Simulation summary

formula, symmetry, theory, result, observed
potassium sodium beryllium fluoride KNaBe2F6, P1, r2SCAN+rVV10, volume per atom 13 Å3/atom, -
AlAgSiTe4, I-4, HSE06, calculated band gap Eg 2.1 eV, -
NaIn(OH)4, P1, r2SCAN, static dielectric constant 8, -
YbHgSn intermetallic, P63mc, r2SCAN, net magnetization 0.0 μB/atom, -
rubidium sodium zinc oxide Rb2Na4Zn2O5, C2/m, r2SCAN, volume per atom 17 Å3/atom, -
ZnSiP2S8, P-42m, optB86b-vdW, net magnetization 0.0 μB/atom, -
YCoGa5 intermetallic, P4/mmm, r2SCAN, "r.m.s. velocity on the Fermi surface 7.57 10⁵ m/s; plasma frequency anisotropy ωp,max/ωp,min 1.44", -
Ag2SrSiS4, I-42m, r2SCAN, formation energy -1.0 eV atom⁻¹, -
potassium cadmium zinc antimonide K3Cd2ZnSb3, P-62m, r2SCAN+rVV10, volume per atom 33 Å3/atom, -
AlNaSiO4, I-4, "r2SCAN, of the electrons alone, at long wavelengths", RI 1.523; refractive index anisotropy (Δn) 0.012, "AlNaSiO4 (nepheline, P63): refractive index = 1.542 (at 589 nm), size of the birefringence = 0.004"
BiRbCl3F, Pmma, r2SCAN+rVV10, formation energy -1.9 eV atom⁻¹, -
KPtC3N3, C2, r2SCAN, net magnetization 0.0 μB/atom, -
CeCd2O2F4, P-3m1, the Bethe-Salpeter equation (on r2SCAN's bands), BSE binding energy of the lowest singlet exciton 1.264 eV; first bright exciton energy above S1 103 meV; first bright exciton's total oscillator strength 0.76 per nm³; oscillator strength of the first bright exciton along its strongest polarization direction 1.1 per nm³; E(S1) − E(T1) 174.5 meV, -
ThSi2, I41/amd, isotropic Eliashberg theory in PBEsol, superconducting critical temperature Tc from the isotropic Eliashberg equations 3.0 K, superconducting temperature = 3.2 K
AlMoO4, C2/m, r2SCAN, high-frequency dielectric constant ε∞ 6.03, -
RbW3O9, P6/mmm, r2SCAN, mass density 7.19 g/cm^3; formation energy ΔEcp relative to the most competing phases -11 meV/atom; energy of cohesion 6.24 eV atom⁻¹; DOS at the Fermi level 0.11 per eV per atom, -
CsSbCO3F2, P-1, G0W0 from r2SCAN, "lowest direct r2SCAN+G0W0 bandgap 7.15 eV; Eg,dir − Eg (G0W0 on r2SCAN) 0.10 eV", -
potassium copper phosphide K2Cu5P3, R3m, r2SCAN+rVV10, width of the transparency window above the lowest plasmon 0.00 eV; hyperbolic window width ΔE 1.28 eV; CIELAB chroma 20; L* value 60; CIELAB red–green component 10; b* -17, -
Ag2ZrCl6, P-31m, the Bethe-Salpeter equation (on r2SCAN's bands), BSE binding energy of the lowest singlet exciton 0.659 eV; first bright exciton energy above S1 95 meV; first bright exciton's total oscillator strength 0.70 per nm³; E(S1) − E(T1) 61.5 meV, -
Os2AlSi, Fm-3m, r2SCAN, electrical resistivity of a square nanowire 8 nm wide at 300 K (r2SCAN) 16.5 μΩ-cm, -
tungsten rhenium boride W3ReB4, Imm2, r2SCAN, net magnetization 0.0 μB/atom, -
niobium manganese boride NbMn2B4, Immm, PBEsol, minimum eigenvalue of the electron-phonon resistivity tensor ρe-ph at 300 K 10.74 μΩ-cm; average current spin polarisation with electron–phonon scattering alone 44 %; magnitude of the mean spin polarization P of the phonon-limited conductivity 44 %; maximum spin polarization of the phonon-limited current over all directions 62 %, -
cubic Na3PSe4, -, r2SCAN+rVV10, pressure coefficient of the mean refractive index 36.32 10⁻³ per GPa; highest AO figure of merit for longitudinal acoustic waves 42.6 10⁻¹⁵ s³/kg; largest Brillouin scattering figure of merit n⁷p²/ρv 681.8 10⁻⁹ m² s/kg, -
Y3Ge3H2, Cmcm, r2SCAN+rVV10, maximum plasma frequency over all directions 3.64 eV; range of the plasma energy ħω_p over all directions (highest minus lowest) 2.27 eV, -
cesium cobalt vanadium sulfide CsCo2VS6, Cm, r2SCAN, formation energy -0.8 eV atom⁻¹, -
Bi2NbO4(AsO4), I-4, r2SCAN+rVV10, formation energy -1.9 eV atom⁻¹, -
cubic AlP, -, r2SCAN, net magnetization 0.0 μB/atom, -
gudmundite (FeSbS), -, r2SCAN, "Wigner coherence term as a fraction of the total lattice thermal conductivity at 300 K (r2SCAN, Boltzmann transport) 1 %; κph anisotropy ratio (max/min, 300 K, r2SCAN-BTE) 1.22; minimum principal component of κph(300 K) from the BTE at the r²SCAN level 15.32 W/m·K; average phonon linewidth-to-frequency ratio at 300 K from the Boltzmann transport equation with r2SCAN 0.4 %; lattice thermal conductivity along the most conductive direction at 300 K (BTE, r2SCAN) 18.70 W/m·K; Λ at κ_cum/κL = 0.5 (r2SCAN phonon BTE, 300 K) 124.3 nm", -
MnGeAs2, I-42d, r2SCAN, volume per atom 23 Å3/atom, -
GaMg2Te2I3, P3m1, DD-r2SCANH with spin-orbit coupling, calculated band gap Eg 1.6 eV, -
Mg2CdIn intermetallic, P4/mmm, r2SCAN, formation energy -0.1 eV atom⁻¹, -
glaserite K3NaS2O8, -, r2SCAN+rVV10, volume per atom 14 Å3/atom, volume = 14.59 Å³/atom (diffraction)